In2GaAlAs4 (P-42m) / PET-OMAD-S (machine-learned potential) / incompressibility 59 GPa
rock-salt PbSe (Fm$\bar{3}$m) / PBE / incompressibility 47 GPa; vs experiment: bulk modulus = 54.1 GPa
greenockite (CdS), at a pressure of 3 GPa / PET-OMAD-S (machine-learned potential) / incompressibility 73 GPa; vs experiment: CdS (P63mc) at ambient pressure: bulk modulus = 62 GPa
CdZnSSe (P3m1) / PET-OMAD-S (machine-learned potential) / incompressibility 59 GPa
rock-salt CaO, at a pressure of 4 GPa / LDA / incompressibility 147 GPa; vs experiment: CaO (Fm-3m) at ambient pressure: bulk modulus = 105.9 GPa (polycrystal, 298 K, adiabatic)
Ca3AsCl3 (Pm-3m), on the lattice of Ca3PCl3 / PET-MAD-S 1.6 (machine-learned potential) / incompressibility 45 GPa
cubic In$_{4}$Sb$_{3}$As (P$\bar{4}$3m) / PBEsol / incompressibility 45 GPa
orthorhombic Ca$_{2}$Pd$_{2}$Mg intermetallic (Immm) / PET-OMAD-S (machine-learned potential) / incompressibility 57 GPa
VNbCB (R3m) / PBEsol / incompressibility 278 GPa
tetragonal MoCo$_{2}$Ag intermetallic (P4/mmm) / PBEsol / incompressibility 237 GPa
hexagonal RuAu intermetallic (P$\bar{6}$m2) / PET-MAD-S 1.6 (machine-learned potential) / incompressibility 209 GPa
rhombohedral silver bismuth telluride (AgBiTe$_{2}$) (R$\bar{3}$m) / PET-OMAD-S (machine-learned potential) / incompressibility 50 GPa